Crystal; Space group; System; expt.; Method; Remark; Result
HfSnS2Se2; -; freestanding sheet, +1.5% uniaxial strain along a shortest lattice vector, other dimensions held; -; PBE; -; "nearest-neighbor distance averaged over all atoms 2.597 angstrom; geometric thickness (center to center of the outermost atoms) 3.068 angstrom; minimum first-shell distance around Sn 2.635 angstrom; maximum first-shell Sn–neighbour separation r_max 2.799 angstrom"
LuYSc2O6; R32; on the lattice of LaYSc2O6; -; r²SCAN; -; calculated direct band gap 4.022 eV
Ba2GaFeO4F2; I4/mmm, tetragonal; -; -; r²SCAN; -; volume per atom 13.1 Å³/atom
MgCdTe2; I-42d, tetragonal; -; -; LDA; doubtful: it includes the strain energy of another functional's geometry; energy relative to the R3m phase 3.02 meV atom⁻¹
InGaAl2P4; P3m1, trigonal; -; -; HSE06; -; calculated direct band gap 1.939 eV
InAl5; P2/m, monoclinic; -; -; PBE; -; average In-site bond length (12 nearest neighbors) 3.009 angstrom
HfTi3O8; Cm, monoclinic; -; -; PBEsol; doubtful; effective mass of electrons 2.49 m₀
PbGeO2; Cmc21, orthorhombic; -; -; HSE06@PBE; -; calculated direct band gap 2.565 eV
In2B4N3P3; Amm2, orthorhombic; at 8 GPa; -; PBE+D3(BJ); -; "maximum first-shell In–neighbour separation r_max 2.221 angstrom; volumetric strain -15.27 %"
GeSi3O8; Cmmm; +0.8% biaxial strain in the (001) plane; -; PBEsol; -; "a-axis length 6.034 angstrom; b-axis length 6.082 angstrom; c-axis lattice parameter 5.451 angstrom; theoretical density 4.729 g/cm³; nearest-neighbor distance averaged over all atoms 1.782 angstrom; minimum first-shell distance around Si 1.764 angstrom"
RuCo3Si4; R3; +2% biaxial strain in the (0001) plane; -; PBE; -; magnetic moment 0.11 μB/atom
Ta2Ru2RhCo3; C2/m; -; -; MACE-MPA-0 (machine-learned potential); -; "modulus of rigidity (Hill average) 111.0 GPa; VRH-averaged elastic modulus E 290.5 GPa"
hcp zinc metal; -; -; -; r²SCAN; -; "N(E) within ~0.2 eV of E_F 0.190 states/eV per atom; average Fermi velocity 14.31 10⁵ m/s"
CsCl-type MgLi; -; -; -; PBE; -; "N(E) within ~0.2 eV of E_F 0.413 states/eV per atom; average Fermi velocity 8.966 10⁵ m/s"
GeHf5N8; I-4, tetragonal; +2% biaxial strain in the (001) plane; -; PBE; -; volume per atom 13.8 Å³/atom
La2Ni2I; P-6m2, hexagonal; -0.75% biaxial strain in the (11-20) plane; -; PBEsol; -; volume per atom 24.7 Å³/atom
Sn4P3; R-3m; -; a = 3.971, c = 35.397 Å (single crystal, 295 K, single-crystal X-ray diffraction), density 5.87 g/cm³ (As3Sn4 type, X-ray diffraction); rev-vdW-DF2; -; "a-axis length 3.995 angstrom; c-axis lattice parameter 35.75 angstrom; theoretical density 5.724 g/cm³; nearest-neighbor distance averaged over all atoms 2.728 angstrom"
marcasite-type nickel diantimonide; -; +1.6% biaxial strain in the (010) plane; -; PBEsol; -; "N(E) within ~0.2 eV of E_F 0.415 states/eV per atom; E_strain 6.299 meV atom⁻¹; direction-averaged in-plane stress σ_ip (positive for tension) 2.985 GPa"
HfSnSi2O8; I-4m2, tetragonal; -; -; PBEsol; -; direction-averaged hole mass m_h (harmonic mean) 2.173 m₀
Sn8C5Ge3; Pm; at 10 GPa; -; r²SCAN; -; N(E) within ~0.4 eV of E_F 0.282 states/eV per atom
TlInSSe; P4/mmm, tetragonal; at 1 GPa; -; PBEsol; -; "N(E) within ~0.2 eV of E_F 0.467 states/eV per atom; average Fermi velocity 7.670 10⁵ m/s"
Mg3ZnS4; C2/m, monoclinic; +1.2% biaxial strain in the (010) plane; -; LAK; -; effective mass of electrons 0.37 m₀
In3Al3P5As; Pmm2; -; -; WC; doubtful; effective mass of electrons 0.14 m₀
CrMoN2; P3m1, trigonal; -1% biaxial strain in the (0001) plane; -; PBEsol; -; "a-axis length 2.733 angstrom; c-axis lattice parameter 10.81 angstrom; theoretical density 8.354 g/cm³; nearest-neighbor distance averaged over all atoms 2.058 angstrom; minimum first-shell distance around Mo 2.103 angstrom; maximum first-shell Mo–neighbour separation r_max 2.181 angstrom"